DFT results

Q: What does PBE+D3(BJ) give for a freestanding sheet of cadmium mercury chloride CdHgCl$_4$ in C2/m (2 layers)?
A: The average nearest-neighbor distance is 2.663 Å, the vertical distance between the top and bottom atoms is 8.818 Å and the avg. interlayer spacing is 5.876 Å.

Q: What does optB88-vdW give for cotunnite-type strontium hydride(001) (10.8 Å film)?
A: The IP is 4.6 eV.

Task: estimate the MS2 result for a sheet of WSSe in R3m (1 layer) (remark: doubtful).
Answer: electron affinity 4.1 eV

Task: estimate the revPBE result for the sodium lithium tantalum oxide NaLiTa$_2$O$_6$ in R3 (remark: doubtful).
Answer: directionally averaged hole effective mass (harmonic mean) 2.224 m₀

Q: What does PBEsol give for Cu$_2$MnSn intermetallic in Cmcm?
A: The mean atomic volume is 14 A^3/atom.
Experiment gives Cu2MnSn (Fm-3m) a volume of 14.72 Å³/atom (diffraction).

Q: What does SevenNet-l3i5 (machine-learned potential) give for Ba$_4$ZrSnHf$_2$O$_{12}$ in I4/mmm?
A: The Hill-averaged shear modulus G$_H$ is 92.99 GPa, the Young's modulus (Voigt–Reuss–Hill average) is 231.8 GPa and the ω$_{max}$(Γ) of the simulation cell is 770.1 cm-1.

Task: estimate the PBE result for CoPtNi intermetallic in Imm2.
Answer: DOS within ~0.2 eV of E$_F$ 0.939 states/eV per atom, average electron speed at the Fermi level 3.241 10⁵ m/s, spin polarization near the Fermi level -61.08 % and largest single-site spin moment (m$_{max}$) 1.830 μ_B

Q: What does PET-OMAD-S (machine-learned potential) give for Pb4SnSe5 in R-3m?
A: The mean atomic volume is 28 A^3/atom.